[AM05] Mn1 O6 Pb2 Ti1 (P4/mmm): magnetic moment = 0.30 μB per atom
[revPBE] Al1 Cu1 Ir1 (C2/m), 2 GPa: DOS near EF (about ±0.2 eV) = 0.509 states/eV per atom
[CHGNet 0.3.0 (machine-learned potential)] antifluorite K2Te, 4 GPa: mean atomic volume = 37.7 Å³/atom; vs experiment: K2Te (Fm-3m) at ambient pressure: volume 46.50 Å³/atom (diffraction)
[CHGNet 0.3.0 (machine-learned potential)] ordered Hg0.25Zn0.75S (P-4m2), -1.2% equibiaxial strain in (001): E_strained − E_unstrained = 1.155 meV atom⁻¹, average in-plane stress (tensile positive) = -0.697 GPa
[PBEsol] AgCd (Pm-3m): mean atomic volume = 17.8 Å³/atom; vs experiment: volume 18.46 Å³/atom (diffraction)
[PBE] Li3CuO3 (P42/mnm), -1.5% biaxial strain in the (001) plane: εzz (z normal to the (001) plane) = 1.411 %
[PBE+D3(BJ)] Se4 Ta1 Ti1 (P-6m2): mean atomic volume = 21.3 Å³/atom
[LDA] Ni1 Rb2 Te2 (Immm), +4.5% [100]/[010] shear strain: E_strained − E_unstrained = 3.981 meV atom⁻¹, shear stress = 0.897 GPa
[HSE06] Al1 As1 In2 Sb2 (P3m1), +3% (0001) biaxial strain, out-of-plane dimension fixed (remark: doubtful: the gap is so narrow that the bands may be crossed or inverted): calculated direct band gap = 0.075 eV
[PBEsol] WMo2S4TeSe, sheet (remark: doubtful): EA = 3.59 eV
[HSE06@PBE] C6 Si5 Sn1 (P3m1), 4.5 GPa: calculated band gap = 1.51 eV
[HSE06@PBE] 1T-HfSe2 (P-3m1), +2% equibiaxial strain in (0001): calculated band gap = 1.11 eV; vs experiment: unstrained HfSe2 (P-3m1): band gap 1.1 eV
[r2SCAN+rVV10] Cu1 Ga1 O2 (Cmc2_1), +1.5% equibiaxial strain in (010) (remark: doubtful): DOS near EF (about ±0.2 eV) = 0.141 states/eV per atom
[HSE06@PBE] O5 Ta2 (Pmmn), -2.25% uniaxial deformation along [010], cell otherwise fixed: calculated direct band gap = 4.871 eV; vs experiment: unstrained O5 Ta2 (Amm2): band gap 4.0 eV (powder, diffuse reflectance)
[PBE] Fe1 S2 Se2 Zr2 (Cm), -1% equibiaxial strain in (001): calculated band gap = 0.00 eV
[vdW-DF] Hf4CNS2 (P-31m) (remark: doubtful: it includes the strain energy of another functional's geometry): formation energy per atom = -1.54 eV per atom